Calculated properties

Zr8C4O in P-4m2, No. 115, helium in an interstitial position by DFT-r2SCAN (remark: in a cell of 13 atoms) => interstitial helium binding energy -2.35 eV, change in cell volume induced by one extra helium atom 4.8 Å³
Ag2TeBr6 in P21/c, No. 14 by DFT-HSE06 => calculated Eg 2.7 eV
NdRhCl in R-3m, No. 166 by vdW-DF3-opt2 => cell volume per atom 25 A^3/atom
Hg4SiSe6 in Cc, No. 9 by r2SCAN+rVV10 => crystal density 7.49 g/cc, energy relative to competing phases 6 meV/atom, cohesive energy Ec 2.50 eV/atom
Na2ZnSe2 in Ibam by r2SCAN+rVV10 => bulk modulus K 32 GPa
Tm2TiO5 in Cmcm, No. 63 by the study of doping limits (r2SCAN, against HSE06's band edges) => n-type pinning energy below the CBM 0.65 eV, p-type dopability limit above the valence band edge 1.80 eV
Ba4Hf3O10 in I4/mmm by DFT-r2SCAN => cell volume per atom 15 A^3/atom
Y6MgSi2S14 in P3 by DFT-HSE06 => calculated Eg 3.1 eV; vs experiment: Y6MgSi2S14 (hexagonal, P63): band gap = 2.26 eV
LaZnSn in P63/mmc, No. 194 by DFT-r2SCAN => shear modulus 45 GPa, Young's modulus of elasticity 109 GPa
Th2Cu in I4/mcm, No. 140 by r2SCAN+rVV10 => crystal density 11.67 g/cc, energy relative to competing phases 10 meV/atom, cohesive energy Ec 5.69 eV/atom, N(EF) 1.07 per eV per atom
Na2CdTe2 in Ibam, (101) surface by DFT-r2SCAN => E_surf 0.3 J m-2
TbAlSi2O7 in P21/c, No. 14, face: (0 1 1) by a learned potential, on slabs that it relaxed and DFT didn't => mean surface energy γ of the equilibrium morphology (slabs relaxed by ML force field, not by DFT) 1.44 J m-2, surface area share of the dominant form in the equilibrium morphology (slabs relaxed by ML potential, not DFT) 25 %, flatness of the Wulff polyhedron based on surface slabs relaxed only with a machine-learned force field 1.18, Wulff shape elongation (MLIP-relaxed slabs, no DFT relaxation) 1.379, equilibrium morphology sphericity (slabs optimised by ML potential, not by DFT) 0.92, A({011})/A_total in the Wulff construction (slabs relaxed by MLIP only, not DFT) 4 %
Mg7In8ReF40 in P-1, No. 2 by DFT-r2SCAN => bulk modulus K 81 GPa
Mg2Al2Po5 in P-3m1, No. 164 by r2SCAN+rVV10 => calculated Eg 0.1 eV
Au2GeTe2Se in Cmc21, No. 36 by r2SCAN+rVV10 => crystal density 7.88 g/cc, energy relative to competing phases 161 meV/atom, cohesive energy Ec 3.21 eV/atom, N(EF) 0.06 per eV per atom
BaAl4Se7 in Pc by DFT-PBEsol => heat of formation -1.1 eV/atom
MgIr3 in Imm2 by DFT-r2SCAN => crystal density 17.34 g/cc, energy relative to competing phases -24 meV/atom, cohesive energy Ec 6.05 eV/atom, N(EF) 0.43 per eV per atom
Cs2PdI6 in I4/mmm, No. 139 by HSEsol => total magnetic moment per atom 0.0 Bohr magnetons per atom
Sr3Ti2O6 in I4/mmm, No. 139 by DFT-r2SCAN => cell volume per atom 14 A^3/atom
Ba7PbLa16Cu4Pt4O40 in P1, No. 1 by r2SCAN+U => cell volume per atom 16 A^3/atom
GaAl4Sb5 in Imm2 by an optimally tuned hybrid with spin-orbit coupling => calculated Eg 1.5 eV; vs experiment: Al0.8Ga0.2Sb (alloy, F-43m): band gap = 1.49 eV (300 K, cast ingot, p-type 8.6e17 to 2.8e18 cm-3, optical)
KPd5Sb3 in Cmcm, No. 63 by DFT-r2SCAN => total magnetic moment per atom 0.0 Bohr magnetons per atom
Er2Ni21B6 in Fm-3m by DFT-r2SCAN (remark: 4f moments left out) => total magnetic moment per atom 0.0 Bohr magnetons per atom
KMnP3O9 in P-6c2 by PET-OMat corrected by r2SCAN+U, by classical dynamics (remark: an upper limit) => log10 O self-diffusivity (or upper limit) in MD simulations with a DFT-corrected force field at T = 1200 K and 2% O-site vacancy concentration -8.20 cm²/s, logarithm of the oxygen ion conductivity (or its upper limit) at 1200 K with 2% vacancies on the oxygen sublattice -2.77 log₁₀ of S/cm
copper antimony disulfide in Pnma, No. 62 by DFT-HSE06 => calculated Eg 1.6 eV; vs experiment: band gap = 1.4 eV (powder, diffuse reflectance)
SiBr2Cl2 in C2/c by the study of doping limits (r2SCAN+rVV10, against HSE06's band edges) => n-type pinning energy below the CBM 0.30 eV, p-type dopability limit above the valence band edge -0.29 eV
Bi2Sn3Se6 in R-3m, No. 166 by DFT-HSE06 => calculated smallest direct band-gap energy Eg,dir 0.43 eV, calculated band gap with SOC 0.05 eV
monoclinic silver antimony sulfide in C2/c, No. 15 by G₀W₀@r2SCAN => calculated Eg (G0W0) 2.03 eV; vs experiment: band gap = 1.7 eV (miargyrite)
ZrTaN in P4/nmm, No. 129 by DFT-r2SCAN => shear modulus 103 GPa, Young's modulus of elasticity 269 GPa
GaSeS in P21/c, No. 14 by rev-vdW-DF2 => heat of formation -0.4 eV/atom
CdZn3Se4 in P-43m, No. 215 by DFT-r2SCAN => clamped-ion permittivity ε∞ computed with the r2SCAN functional 6.46
HfSnS3 in Pnma, No. 62 by HSE06+D3 => heat of formation -1.3 eV/atom